First-principles data

| Compound | Space group | Case | experimental value | Theory | Remark | Result |
|---|---|---|---|---|---|---|
| SrCuFeO3 | Amm2 | - | - | rigid-ion Morse (force field) | doubtful: it relaxed to a cell whose proportions differ from the given one's by over 8% | lowest optical phonon at the zone centre (negative if imaginary) -194.1 cm⁻¹ |
| orthorhombic FeNi | Pmma, No. 51 | (001) face, film thickness 8.6 Å | - | PBEsol | - | net magnetic moment 1.67 μB per atom |
| CsRbSnI6 | F-43m | - | - | r2SCANh | doubtful: it includes the strain energy of another functional's geometry | energy of mixing from Cs2SnI6 and Rb2SnI6 in the Fm-3m structure 0.344 meV/atom |
| zinc blende GaSb | - | (110) face, film thickness 4.4 Å | bulk GaSb (cubic, F-43m): band gap = 0.72 eV (300 K) | LDA | - | calculated band gap 0.85 eV |
| hexagonal CaCuP | P63/mmc, No. 194 | - | a = 4.056, c = 7.805 Å (powder XRD) | PBE | - | lattice constant a 4.049 Å; lattice constant c 7.933 Å; density 3.968 g/cm³; mean distance to the nearest neighbour 2.581 Å; shortest distance between two atoms 2.338 Å |
| rhombohedral CdMgSe2 | R-3m, No. 166 | (11-20) face, film thickness 7.9 Å | - | HSE06@PBE | - | calculated band gap 1.39 eV |
| trigonal AsBiGaIn | P3m1, No. 156 | (11-20) face, film thickness 6.5 Å | - | LDA | - | mean distance to the nearest neighbour 2.536 Å; distance between the film's outermost nuclei 4.969 Å; shortest distance between two atoms 2.396 Å |
| zinc blende GeSi | - | (110) face, slab thickness 4.0 Å, H-passivated | - | r²SCAN | - | surface energy relative to the bulk and H2 molecules 0.224 J/m² |